Calculated properties

compound & space group & system & experimental value & functional & result \\
\hline
Ni$_{12}$Er$_{2}$P$_{7}$ & P$\bar{6}$ & - & - & PBE & unit-cell edge length a 9.012 Å; unit-cell edge length c 3.670 Å \\
WNbGeSi$_{3}$ & Cm & under 4 GPa & - & PBEsol & DOS within ~0.2 eV of E$_{F}$ 0.255 states/eV per atom \\
AlCNi3 & Pm-3m & +3% uniaxial strain along [110] & - & rev-vdW-DF2 & DOS within ~0.2 eV of E$_{F}$ 0.419 states/eV per atom \\
Zr$_{3}$WSeTe$_{7}$ & Pm & - & - & r2SCAN+rVV10 & enthalpy of formation -0.75 eV/atom \\
zinc aluminum selenide & I$\bar{4}$ & - & - & PET-OMAD-S (machine-learned potential) & stiffness matrix element C44 37.48 GPa; Poisson's ratio from the Hill-averaged bulk and shear moduli 0.233; polycrystalline longitudinal elastic wave velocity v$_{l}$ 4.185 km s⁻¹; shear sound speed (polycrystalline) 2.469 km s⁻¹; θ$_{D}$ from the mean sound velocity 284.2 K \\
Al$_{3}$P$_{2}$As & C222 & +2.4% (001) biaxial strain & - & HSE06@PBE & computed band-gap energy 1.92 eV \\
L12 Fe3Pt & Pm-3m & +2% biaxial strain in the (001) plane & - & EAM (force field) & lowest optical phonon frequency at Γ (imaginary shown as negative) 134.2 cm^-1 \\
CoFe & Pm-3m & - & saturation moment per atom 2.35 μB (CuZn type, 0 K, ordered state) & PBE & net spin moment 2.29 μB per atom \\
HfSiC$_{2}$ & P3m1 & at the lattice parameters of TiSiC$_{2}$ & - & PBEsol & computed band-gap energy 1.12 eV \\
orthorhombic ZnGeN2 & Pna21 & +1% biaxial strain in the (001) plane, other dimensions held & - & PET-MAD-S 1.6 (machine-learned potential) & energy relative to the unstrained structure 3.069 meV/atom; average of the two in-plane principal stresses (tension taken as positive) 4.236 GPa \\
B2 MgLu & Pm-3m & - & volume 25.89 Å³/atom (diffraction) & WC & volume 24.8 Å3/atom \\
YScAlN3 & Imm2 & - & - & optB88-vdW & enthalpy of formation -1.70 eV/atom \\